ScTa4Fe5 in P4/mmm; TPSS; electronic density of states near the Fermi level (within about 0.2 eV): 0.664 states/eV per atom; degree of spin polarisation around EF: 66.68 %; maximum local spin moment: 1.309 μ_B
ordered TiCo2Sn0.75Si0.25 in R-3m, on the lattice of Mn4Co8Sn3Si; GGA-PBEsol; average nearest-neighbour interatomic distance: 2.442 Å; mean distance between the titanium site and the 14 closest atoms: 2.688 Å
Ba2Bi2O7 in C2/m, -2.4% biaxial strain in the (010) plane; r²SCAN; lattice parameter a: 7.164 Å; length of lattice vector b: 11.77 Å; lattice parameter c: 5.709 Å; ρ: 5.706 g/cm3; average nearest-neighbour interatomic distance: 2.112 Å; smallest first-neighbour distance of barium: 2.574 Å
BaMgAg2P2O8 in P-3; mBJ; effective mass of electrons: 0.50 m₀
Ti3MoIr2 in P-3m1; MACE-MPA-0 (machine-learned potential); ΔHf: -0.74 eV/atom
AgInTe2 in Amm2; GGA-PBEsol; ΔHf: -0.16 eV/atom [lab value: AgInTe2 (I-42d): formation enthalpy -115 kJ/mol (at 298 K, by electromotive force measurements)]
C18H10S2 in P21/c; r2SCAN+D3(BJ) (remark: without LO-TO splitting); highest optical phonon frequency at Γ: 3203 cm⁻¹
Sc6O in P-31m, -2.4% biaxial strain in the (0001) plane; r²SCAN; lattice parameter a: 5.575 Å; lattice parameter c: 5.295 Å; ρ: 3.329 g/cm3; average nearest-neighbour interatomic distance: 2.230 Å; smallest first-neighbour distance of oxygen: 2.230 Å; maximum distance from O to its first-shell neighbors: 2.230 Å
Bi4Sn3O12 in I4/mmm; MS1; calculated smallest direct gap: 2.645 eV
PtNb2Se6 in C2/m, at 2 GPa; HLE17; electronic density of states near the Fermi level (within about 0.2 eV): 0.164 states/eV per atom
Ir3Al3Si in R-3m; HISS; electronic density of states near the Fermi level (within about 0.2 eV): 0.318 states/eV per atom; Hill-averaged shear modulus GH: 96.62 GPa; modulus of elasticity (Hill average): 254.2 GPa; elastic tensor component C11: 384.9 GPa; elastic tensor component C12: 180.6 GPa; elastic tensor component C13: 140.4 GPa
W2RuCo in P4/mmm; r²SCAN; elastic tensor component C13: 224.8 GPa; elastic tensor component C33: 479.5 GPa; elastic tensor component C44: 167.5 GPa; ν (Hill average): 0.315